{"formula": "MoNb6Ru", "sg": "Pmmm", "xc": "PET-OMat-S (machine-learned potential)", "average volume per atom [A^3/atom]": 17.4}
{"formula": "CsO3RbSn2", "sg": "R-3m", "xc": "LDA", "remark": "without LO-TO splitting", "maximum zone-center phonon frequency (no LO-TO splitting) [cm⁻¹]": 695}
{"formula": "C2H2N2O", "sg": "Pnma", "case": "at 2 GPa", "xc": "G0W0+BSE", "lowest direct exciton binding energy [eV]": 2.953, "energy of the first bright exciton [eV]": 6.139, "refractive index at 589 nm including excitonic effects": 1.642}
{"formula": "C6H6N2OS2", "sg": "P2_1", "xc": "r2SCAN+D3(BJ)", "remark": "doubtful", "electron effective mass [mₑ]": 8.19}
{"formula": "GaNi4Pt4", "sg": "I4/mmm", "xc": "HSE06", "net spin moment [μ_B/atom]": 0.46}
{"formula": "MgMnIrPt", "sg": "F-43m", "xc": "HSE06", "remark": "not the ground state", "lowest optical phonon frequency at Γ (imaginary shown as negative) [cm⁻¹]": 133.2}
{"formula": "Al5ScTi4", "sg": "P4/mmm", "case": "cell parameters taken from ScTi4In5", "xc": "PBEsol", "mean NN distance [Å]": 2.955, "average distance from the Al site to its 12 nearest neighbors [Å]": 2.994}
{"formula": "delafossite CuLaO2", "case": "biaxially strained by -1.6% in the (10-10) plane", "xc": "r2SCAN+D4", "remark": "doubtful", "direction-averaged hole mass mh (harmonic mean) [mₑ]": 1.958}
{"formula": "PRhY", "sg": "I4_1md", "xc": "PBEsol+DMFT", "largest screened d-shell local moment in the paramagnetic phase [μ_B]": 0.026, "largest unscreened (instantaneous) d-shell local moment [μ_B]": 1.160, "quasiparticle mass enhancement": 1.038}
{"formula": "Mg2Mn3S2Te3", "sg": "R3m", "xc": "HSE06", "calculated band gap [eV]": 1.45}
{"formula": "HfS6SnV", "sg": "P3m1", "case": "magnetic ordering: ferromagnetic", "xc": "HSE06+D3(BJ)", "highest spin magnetic moment among all atomic sites [μ_B]": 1.181}
{"formula": "In2Al6P5As3", "sg": "P3m1", "xc": "HLE17", "electron effective mass [mₑ]": 0.20}
{"formula": "C22H12Te4", "sg": "P-1", "xc": "DD-RSH-CAM", "calculated minimum direct band gap [eV]": 2.141}
{"formula": "Ti3CoNi2Si3", "sg": "P3m1", "xc": "MACE-MPA-0 (machine-learned potential)", "bulk modulus B [GPa]": 130}
{"formula": "Al4Cu3Rh", "sg": "P4/mmm", "xc": "MACE-MPA-0 (machine-learned potential)", "bulk modulus B [GPa]": 136}
{"formula": "Cs2Se3SnTeZn", "sg": "Cm", "xc": "PBEsol", "average volume per atom [A^3/atom]": 32.6}
{"formula": "monoclinic Cu2GeS3", "sg": "Cc", "case": "-1% biaxial strain in the (100) plane", "xc": "HSE06", "maximum distance from Ge to its first-shell neighbors [Å]": 2.317}
{"formula": "Cd2SSe4Zn3", "sg": "R3m", "xc": "MACE-MPA-0 (machine-learned potential)", "remark": "without LO-TO splitting", "maximum zone-center phonon frequency (no LO-TO splitting) [cm⁻¹]": 293}
{"formula": "rock-salt LiCl", "sg": "Fm-3m", "xc": "HSE06@PBE", "calculated minimum direct band gap [eV]": 7.880, "experiment": "band gap = 9.4 eV"}
{"formula": "NbPd3Zn2", "sg": "P4/mmm", "xc": "r²SCAN", "unit-cell edge length a [Å]": 2.861, "c-axis lattice parameter [Å]": 10.76, "crystallographic density Dx [g/cm³]": 10.23, "mean NN distance [Å]": 2.672}
{"formula": "Co5Cr2Mn", "sg": "Cmmm", "xc": "PBEsol", "density of states within about 0.2 eV of the Fermi energy [states/eV per atom]": 1.138, "shear modulus (VRH average) [GPa]": 177.2, "Hill-averaged Young's modulus [GPa]": 443.2, "Hill-averaged Poisson ratio": 0.251, "polycrystalline longitudinal elastic wave velocity vl [km/s]": 7.590, "shear sound speed (polycrystalline) [km/s]": 4.377}
{"formula": "N2Sc3Si", "sg": "P6_3/mmc", "case": "at 6 GPa", "xc": "PET-MAD-S 1.6 (machine-learned potential)", "average volume per atom [A^3/atom]": 13.2}
{"formula": "V2Ga", "sg": "Cmcm", "xc": "LDA", "lowest optical phonon frequency at Γ (imaginary shown as negative) [cm⁻¹]": 163.5}
{"formula": "GeNbRu", "sg": "P-6m2", "xc": "PET-OMAD-S (machine-learned potential)", "shear modulus (VRH average) [GPa]": 75.69, "Hill-averaged Young's modulus [GPa]": 202.5, "C11 [GPa]": 353.6, "C12 [GPa]": 202.4, "C13 [GPa]": 106.8, "C33 [GPa]": 343.8}
{"formula": "Mo2Se6Sn", "sg": "Cm", "case": "(001)-plane biaxial strain: -2.4%, cell clamped out of plane", "xc": "r2SCAN+D3(BJ)", "density of states within about 0.2 eV of the Fermi energy [states/eV per atom]": 0.298, "elastic strain energy [meV/atom]": 9.989, "half-trace of the in-plane stress tensor (compression negative) [GPa]": -3.037}
{"formula": "Ca3O8V2", "sg": "C2/m", "xc": "TASK", "calculated band gap [eV]": 4.37, "experiment": "Ca3O8V2 (R3c): optical gap = 3.55 eV (powder, UV-vis diffuse reflectance onset)"}
{"formula": "GaP5Sc2Y2", "sg": "R-3m", "xc": "r²SCAN", "average volume per atom [A^3/atom]": 20.1}
{"formula": "Al8Cu3NiRu4", "sg": "Amm2", "xc": "PBEsol", "average volume per atom [A^3/atom]": 12.9}
{"formula": "C2H7N3O2", "sg": "P-1", "case": "+2.4% biaxial strain in the (010) plane", "xc": "r2SCAN+D3(BJ)", "elastic strain energy [meV/atom]": 0.720, "half-trace of the in-plane stress tensor (compression negative) [GPa]": 0.618}
{"formula": "Ba2NiPtS6", "sg": "P3m1", "xc": "HSE06", "remark": "doubtful: it includes the strain energy of another functional's geometry", "formation energy per atom [eV/atom]": -1.05}
{"formula": "CuCrO4", "sg": "Cmcm", "case": "-0.8% uniaxial strain along [100]", "xc": "HSE06", "net spin moment [μ_B/atom]": 0.17}
{"formula": "CO2-III", "sg": "Cmce", "case": "-2.4% uniaxial strain along [100]", "xc": "HSE06+D3", "unit-cell edge length a [Å]": 5.448, "cell parameter along the b axis [Å]": 4.993, "c-axis lattice parameter [Å]": 6.607, "crystallographic density Dx [g/cm³]": 1.627, "mean NN distance [Å]": 1.162, "smallest first-neighbour distance of carbon [Å]": 1.162, "experiment": "unstrained CO2 (solid, Pa-3): density = 1.56 g/cm³ (solid)"}